compound; space group; case; lab value; method; remark; result
spinel ZnSc₂Se₄; -; -; band gap = 1.35 eV (powder, diffuse reflectance); evGW0 from r2SCAN; -; least direct gap by evGW0 1.74 eV
Ta2MoOs; Fm-3m; -; -; r2SCAN; -; "shear modulus 144 GPa; Young's modulus 369 GPa"
tetragonal NaPrTiO₄; P4/nmm; -; -; HSE06; 4f levels left out; computed band gap 4.28 eV
hexagonal YRh₅; P6/mmm; -; -; r2SCAN; -; magnetic moment 0.00 μB per atom
Nb₂GeC MAX phase; P6₃/mmc; -; density = 7.7 g/cm³ (theoretical density from lattice parameters); PBEsol; -; "density 7.99 g/cm³; energy above competing phases -9 meV/atom; states at Fermi level 0.41 per eV per atom"
monoclinic InHf₆N₃; P2₁/m; -; -; r2SCAN; -; magnetic moment 0.00 μB per atom
KGe3As3; Pnma; -; -; r2SCAN+rVV10; -; formation energy -0.25 eV per atom
tetragonal AgAl₃As₂Se₂; P4̄m2; -; -; r2SCAN; -; magnetic moment 0.00 μB per atom
Hf3NiN; Cmcm; -; -; r2SCAN; -; formation energy -1.08 eV per atom
orthorhombic Ca₃Ni₂Ga₉(001); Immm; NM calculation; -; r2SCAN; -; work function 3.35 eV
hexagonal Ru₂B₃; P6₃/mmc; temperature: 1600; -; PET-MAD, by classical dynamics at 300 K; -; linear thermal expansion at 300 K in dynamics under a universal potential 6.4 10⁻⁶/K
rhombohedral In₆WO₁₂(0001); R3̄; -; -; r2SCAN; -; surface energy 0.78 J/m²